DFT results

Calculations on tetragonal Pb3In2O5Se (P4/mmm, tetragonal) with r2SCAN meta-GGA yield a cell volume per atom of 17.3 Å3/atom. Calculations on cubic silver germanide Ag3Ge (Pm-3m, cubic) with DFT (PBEsol) yield a cell volume per atom of 16.8 Å3/atom. With PET-OMAD-S (machine-learned potential), we obtain for yuanjiangite (AuSn) a cell volume per atom of 22.5 Å3/atom. As measured, it has a volume of 22.35 Å³/atom (diffraction). With r2SCAN meta-GGA, we obtain for monoclinic potassium rubidium silver oxide KRb2Ag3O6 (C2/m, monoclinic) (ordered, space group C2/m, 33% unlike pairs) a cell volume per atom of 16.8 Å3/atom. Calculations on monoclinic indium niobium oxide InNbO4 (P2/c, monoclinic) (uniaxially strained by +1.6% along [100]) with MACE-MPA-0 (machine-learned potential) yield a cell volume per atom of 12.7 Å3/atom. In the lab, unstrained InNbO4 (P2/c) shows a volume of 11.96 Å³/atom (diffraction). With HSE06+D3(BJ), we obtain for tetragonal Ti2SiBiTe2 (P-4m2, tetragonal) a cell volume per atom of 19.8 Å3/atom. Calculations on orthorhombic Hf4InGa intermetallic (Cmmm, orthorhombic) (uniaxially strained by +2.4% along [010]) with r2SCAN meta-GGA yield a cell volume per atom of 20.8 Å3/atom. Calculations on trigonal InAl3P3As (P3m1, trigonal) with HSE06 hybrid DFT yield a cell volume per atom of 22.3 Å3/atom.